Simulation summary

TiNbO4 (I-4m2) ((001) in-plane biaxial strain of +1.6%) was studied in PW91, where its magnetization M equals 0.1 Bohr magnetons per atom.
SrCo6As4 (P-6m2) was studied in PBE, where its magnetization M equals 0.0 Bohr magnetons per atom.
RuCo (Pm) was studied in PBEsol, where its magnetization M equals 0.4 Bohr magnetons per atom.
FeCoPdRu (Pmmm) was studied in PBE, where its magnetization M equals 1.0 Bohr magnetons per atom.
Within PBEsol, Na4FeO3 (Cc) (magnetic moments reversed on every other (001) plane) is found to have a magnetization M of 0.0 Bohr magnetons per atom.
CoCuAl2 (P4/mmm) was studied in PBE, where its magnetization M equals 0.1 Bohr magnetons per atom.
Within r2SCAN, TlNiO2F2 (P21/m) is found to have a magnetization M of 0.2 Bohr magnetons per atom.
Within r2SCAN, Mo5S4Se6 (P-3m1) (lattice parameters set to Sn5S4Se6 values) is found to have a magnetization M of 0.7 Bohr magnetons per atom.
Within PBEsol, NiPd (P-3m1) is found to have a magnetization M of 0.5 Bohr magnetons per atom.
Within PBEsol, KLaRu2O6 (P4/mmm) ((100) in-plane biaxial strain of -3%) (remark: doubtful) is found to have a magnetization M of 0.0 Bohr magnetons per atom.
MnFeSb2O6 (Cm) was studied in PBE, where its magnetization M equals 0.8 Bohr magnetons per atom.
CdMnO2 (C2/m) (+0.8% [100] uniaxial strain) was studied in PBE, where its magnetization M equals 0.0 Bohr magnetons per atom.
Within PBE, NbMoO5 (Amm2) (-1% [001] uniaxial strain) is found to have a magnetization M of 0.1 Bohr magnetons per atom.
Ba2TiVS6 (P-3m1) (+2% biaxial strain in the (0001) plane, other dimensions held) was studied in PBEsol, where its magnetization M equals 0.0 Bohr magnetons per atom.
Within PBEsol, L10 PdFe (P4/mmm) is found to have a magnetization M of 1.6 Bohr magnetons per atom. In the lab, Fe0.5Pd0.5 (alloy, Fm-3m) shows a saturation moment per atom of 1.586 μB.
Within RPBE, a freestanding sheet of NiO (in-plane uniaxial ε = -1.2%, ⊥ shortest lattice translation) is found to have a magnetization M of 0.6 Bohr magnetons per atom.
Within PBEsol, CoPt2Ni (Pmmm) is found to have a magnetization M of 0.8 Bohr magnetons per atom.
Within PBE+U, hexagonal CsMnF3 is found to have a magnetization M of 0.0 Bohr magnetons per atom.
Within RPBE, KCo2Se2 (I4/mmm) (pressurized to 1.5 GPa) (remark: doubtful: it relaxed to a cell whose proportions differ from the given one's by over 8%) is found to have a magnetization M of 1.0 Bohr magnetons per atom.
Fe2Ni (P-3m1) was studied in PBE, where its magnetization M equals 1.9 Bohr magnetons per atom.
siderite (FeCO3) (R-3c) (magnetic moments reversed on every other (10-10) plane) was studied in rVV10, where its magnetization M equals 0.0 Bohr magnetons per atom.
grattarolaite (Fe3PO7) (R3m) was studied in PBE, where its magnetization M equals 1.4 Bohr magnetons per atom.
Within PBE, CaNi2Se4 (Fd-3m) (lattice parameters set to CaMn2Se4 values) is found to have a magnetization M of 0.3 Bohr magnetons per atom.
Within WC, RuCo2Ni (P4/mmm) is found to have a magnetization M of 1.0 Bohr magnetons per atom.